crystal & symmetry & system & functional & remark & result & measured \\
\hline
gamma-CuBr & F-43m & - & AM05 & - & theoretical band gap 0.52 eV & band gap 3.0 eV (approximate) \\
YAG (YAG) & Ia-3d, No. 230 & - & BEEF-vdW & without LO-TO splitting & highest zone-center phonon 835 cm⁻¹ & highest zone-centre phonon 857 cm⁻¹ (garnet, powder, 300 K, Raman spectroscopy) \\
fluorite europium(II) fluoride & - & - & AM05 & - & bulk modulus 70 GPa & bulk modulus 64.4 GPa (fluorite, single crystal, 300 K, adiabatic, from single-crystal constants, ultrasonic pulse) \\
heazlewoodite (nickel subsulfide) & - & - & r2SCAN & - & longitudinal speed of sound 6.05 km/s; transverse speed of sound 3.20 km/s; Debye temperature 450 K & - \\
B1 strontium sulfide & - & - & MACE-MPA-0 (a learned potential that was trained on PBE), at its own relaxed structure and not DFT's & - & formation energy -2.14 eV per atom & formation enthalpy -113.1 kcal/mol (298 K) \\
GeIn2Li2S6 & Cc, No. 9 & - & r²SCAN+rVV10 & - & formation energy -0.93 eV per atom & - \\
Mn3O4 & I41/amd & - & MS2 & without LO-TO splitting & highest zone-center phonon 635 cm⁻¹ & highest zone-centre phonon 660 cm⁻¹ (tetragonal spinel, single crystal, 300 K, Raman scattering) \\
strontium lithium nitridoaluminate (LiSrAl3N4) & P-1, No. 2 & - & HSE06 & - & theoretical band gap 4.10 eV & optical gap 4.7 eV \\
hexagonal Mn5Si3 & - & - & OFR2 & - & volume 12.0 Å³ per atom & volume 12.44 Å³/atom (diffraction) \\
antiferroelectric potassium cyanide & - & - & MS2 & - & formation energy -0.31 eV per atom & KCN (Fm-3m): formation enthalpy -113 kJ/mol, or -0.3904 eV/atom (298 K) \\
NaCl-type strontium telluride & - & - & r²SCAN0 & - & isotropic shear modulus 23.1 GPa; isotropic Young's modulus 57.0 GPa; isotropic Poisson's ratio 0.234; elastic constant C11 84.3 GPa; elastic constant C12 11.5 GPa; elastic constant C13 11.5 GPa & - \\
C40 VSi2 & P6422 & - & PBE0 & - & volume 12.3 Å³ per atom & volume 12.82 Å³/atom (diffraction) \\
Hg2SO4 & P2/c & - & B3LYP & - & theoretical band gap 3.56 eV & - \\
tetragonal bismuth oxybromide & - & lattice parameters and atomic positions from r2SCAN+rVV10 & DD-RSH-CAM with spin-orbit coupling & - & theoretical least direct gap 3.33 eV & smallest direct gap 3.0 eV (293 K, optical absorption) \\
CuS4V2 & Fd-3m, No. 227 & - & rVV10 & - & spin moment of Cu 0.00 μB; spin moment of V 1.17 μB & - \\
Sb5O7I & P21/c & - & vdW-DF2 & - & volume 22.0 Å³ per atom & volume 19.20 Å³/atom (diffraction) \\
monoclinic zinc tungstate & - & - & SCAN & - & longitudinal speed of sound 5.45 km/s; transverse speed of sound 2.60 km/s; Debye temperature 389 K & - \\
α-indium(I) chloride & P213, No. 198 & - & vdW-DF-cx & - & lattice constant a 12.122 Å & a = 12.373 Å (β (yellow, cubic)) \\
Al2SiO4(OH)2 & Pnma & - & BEEF-vdW & - & formation energy -2.37 eV per atom & - \\
zircon-type terbium phosphate & - & - & BLYP & the highest polar mode's & TO phonon at Γ 984 cm⁻¹ & - \\
Heusler Co2GaV & - & - & LAK & - & formation energy -0.20 eV per atom & formation enthalpy -113.6 kJ/mol (powder, 298 K, high-temperature direct synthesis calorimetry) \\
barringerite (diiron phosphide) & - & - & optB88-vdW & - & isotropic shear modulus 86.0 GPa; isotropic Young's modulus 227 GPa; isotropic Poisson's ratio 0.321; elastic constant C11 321 GPa; elastic constant C12 139 GPa; elastic constant C13 173 GPa & - \\
FeO4V2 & Fd-3m, No. 227 & - & B3LYP & - & spin moment of Fe 3.36 μB; spin moment of V 1.58 μB & ordered moment 0.85 μB (spinel, for V) \\
cubic perovskite thallium manganese chloride & - & - & BLYP & - & elastic constant C33 46.1 GPa; elastic constant C44 14.6 GPa; elastic constant C66 14.6 GPa & - \\